Simulation summary

rhombohedral Li$_2$CdPbBr$_6$ in R3 was studied in r2SCAN, where its lowest q = 0 optical phonon frequency ν$_{opt}$ (minus sign if imaginary) equals 46.83 cm⁻¹, its ε$_∞$ (isotropic average) equals 4.023, its long-wavelength index of refraction (isotropic average) equals 2.006 and its birefringence (n$_e$ − n$_o$) equals -0.011.
Cr4Ru in I4/m (-2% biaxial strain in the (001) plane) was studied in PET-OMAD-S (machine-learned potential), where its mean atomic volume equals 11 Å³/atom.
Within r2SCAN+rVV10, trigonal SnPbSi$_2$Se$_6$ in P312 (remark: without LO-TO splitting) is found to have a maximum zone-center phonon frequency (no LO-TO splitting) of 520 cm⁻¹.
Within LDA, cubic RaHfO$_3$ in Pm$\bar{3}$m is found to have a conduction-band effective mass of 0.47 m0.
monoclinic Ba$_2$Sb$_2$S$_5$ in P2$_1$/c was studied in PBEsol (remark: without LO-TO splitting), where its maximum zone-center phonon frequency (no LO-TO splitting) equals 351 cm⁻¹.
triclinic AlPS$_2$Te$_2$ in P1 was studied in LDA (remark: doubtful: it includes the strain energy of another functional's geometry), where its ΔH$_f$ equals -0.3 eV per atom.
Within LDA, tetragonal Ti$_3$AuAl$_2$ in P4/mmm (cell parameters taken from Ti$_3$CuAl$_2$) is found to have a calculated energy gap of 0.0 eV.
Within PBEsol, tetragonal La$_4$IrZn$_3$ in P4/mmm is found to have a mean atomic volume of 24 Å³/atom.
Sc2InSb in R-3m was studied in MACE-MPA-0 (machine-learned potential), where its ΔH$_f$ equals -0.5 eV per atom.
Within r2SCAN, Ge3Si in P3m1 is found to have a ΔH$_f$ of 0.0 eV per atom.
tetragonal Y$_3$Rh$_2$Ag in P4/mmm (biaxially strained by +1.5% in the (001) plane) was studied in PBEsol, where its out-of-plane strain normal to (001) equals -1.959 %.
Within mBJ, trigonal MgZn$_3$O$_4$ in P3m1 (+1.5% strain applied along the [0001] axis) is found to have a calculated energy gap of 3.0 eV. Experimentally, Mg0.25Zn0.75O (alloy, wurtzite, P63mc) has a band gap of 3.8 eV (film, 300 K, optical absorption).
orthorhombic ScNbB$_2$ in Amm2 was studied in PBEsol, where its Hill-averaged Poisson ratio equals 0.171, its speed of sound (longitudinal, polycrystalline) equals 8.446 km/s, its isotropic aggregate V$_S$ equals 5.322 km/s and its Debye temperature from elastic wave velocities equals 762.8 K.
Within r2SCAN+D4, tetragonal LiZn$_2$GaS$_4$ in I$\bar{4}$2m is found to have an ε$_s$ of 8.
hexagonal WHf$_3$Se$_8$ in P$\bar{6}$m2 was studied in r2SCAN+rVV10, where its lowest q = 0 optical phonon frequency ν$_{opt}$ (minus sign if imaginary) equals 11.42 cm⁻¹.
Within MACE-MPA-0 (machine-learned potential), cubic HfRhCo$_4$ in F$\bar{4}$3m (cell parameters taken from NbRhCo$_4$) (remark: without LO-TO splitting) is found to have a maximum zone-center phonon frequency (no LO-TO splitting) of 289 cm⁻¹.
rhombohedral Ba$_3$MoO$_6$ in R$\bar{3}$ was studied in HSE06 (remark: without LO-TO splitting), where its maximum zone-center phonon frequency (no LO-TO splitting) equals 757 cm⁻¹.
Within HSE06, KAgBr2 in P4/nmm is found to have a calculated minimum direct band gap of 3.432 eV.
Ca2RhCuGa in Imm2 was studied in r2SCAN (remark: without LO-TO splitting), where its maximum zone-center phonon frequency (no LO-TO splitting) equals 231 cm⁻¹.
Cd3PbSTe3 in P3m1 was studied in HISS+SOC, where its calculated energy gap equals 1.0 eV.
rhombohedral LaFeAl$_4$Ge$_2$ in R$\bar{3}$m was studied in LDA, where its DOS within ~0.2 eV of E$_F$ equals 0.562 states/eV per atom.
Within r2SCAN+rVV10, rhombohedral Rb$_4$SSe in R$\bar{3}$m is found to have a conduction-band effective mass of 0.34 m0.
orthorhombic Si$_3$C in Imm2 (-4.5% biaxial strain parallel to (001), zero out-of-plane strain) was studied in TPSS, where its calculated energy gap equals 0.0 eV.
Within rVV10, monoclinic CH$_5$NO$_2$ in Pc (pressure: 1 GPa) is found to have a calculated minimum direct band gap of 4.400 eV.